{"compound": "HfWO5", "space_group": "Pmma, #51", "method": "HSE06@PBE", "theoretical smallest direct gap [eV]": 1.824}
{"compound": "Cd2Sn4S3Se3", "space_group": "P2/m, #10", "system": "+3% equibiaxial strain in (100)", "method": "DFT (PBEsol)", "energy relative to the unstrained cell [meV/atom]": 10.94, "mean in-plane stress, positive in tension [GPa]": 2.448}
{"compound": "LiScHf2O6", "space_group": "Pmm2, #25", "method": "DFT (PBEsol)", "energy of formation [eV/atom]": -3.20}
{"compound": "CrMo2N3", "space_group": "P-3m1", "method": "DFT (PBEsol)", "density [g/cm³]": 8.615, "mean distance to the nearest neighbour [Å]": 2.089, "lattice constant a [Å]": 2.791, "lattice constant c [Å]": 16.34, "mean distance from the Cr site to its 6 nearest neighbours [Å]": 2.027}
{"compound": "Ag2S", "space_group": "Fm-3m, #225", "expt.": "Ag2S (P21/c): volume 18.95 Å³/atom (diffraction)", "method": "PET-OMat-S (machine-learned potential)", "volume [Å³/atom]": 20.3}
{"compound": "Mo6PtAl", "space_group": "Pm-3, #200", "system": "-1% [001] uniaxial strain", "method": "DFT (PBEsol)", "remark": "doubtful", "density of states within about 0.2 eV of the Fermi level [states/eV per atom]": 0.602}
{"compound": "KInPI", "space_group": "R3m", "method": "HSE06@PBE", "theoretical smallest direct gap [eV]": 1.869}
{"compound": "Cd2CrP2O9", "space_group": "Cc, #9", "method": "r2SCAN meta-GGA", "largest spin moment on one atom [μB]": 2.060}
{"compound": "Y6ScInN8", "space_group": "C2/m, #12", "system": "+2.4% [001] uniaxial strain", "method": "DFT-LDA", "theoretical band gap [eV]": 0.36}
{"compound": "ordered In0.8Al0.2As", "space_group": "R3m, #160", "method": "rev-vdW-DF2", "energy of formation [eV/atom]": -0.23}
{"compound": "Ba2CaTi3O9", "space_group": "Cmmm", "system": "+1.2% shear strain between [001] and [100]", "method": "r2SCAN meta-GGA", "remark": "doubtful", "hole mass (harmonic mean over directions) [m_e]": 1.189}
{"compound": "ZnPt", "space_group": "Pm-3m", "expt.": "ZnPt (P4/mmm): volume 14.40 Å³/atom (diffraction)", "method": "MACE-MPA-0 (machine-learned potential)", "volume [Å³/atom]": 14.6}
{"compound": "ordered AlP0.25As0.75", "space_group": "Amm2, #38", "method": "mBJ", "hole mass (harmonic mean over directions) [m_e]": 0.329}
{"compound": "AuFe", "space_group": "R-3m, #166", "system": "fixed NiFe cell", "expt.": "AuFe (P4/mmm): ordered moment 2.5 μB (film, for Fe)", "method": "DFT (PBE)", "density of states within about 0.2 eV of the Fermi level [states/eV per atom]": 0.816, "mean Fermi velocity [10⁵ m/s]": 4.129, "spin polarisation near the Fermi level [%]": -52.55, "largest spin moment on one atom [μB]": 2.250}
{"compound": "Mg2SnTiO6", "space_group": "P4/mmm, #123", "method": "MACE-MPA-0 (machine-learned potential)", "lowest optical phonon at the zone centre (negative if imaginary) [cm⁻¹]": -213.4}
{"compound": "TiNb2N3", "space_group": "C2/m, #12", "method": "PET-OMat-S (machine-learned potential)", "lowest optical phonon at the zone centre (negative if imaginary) [cm⁻¹]": -167.5}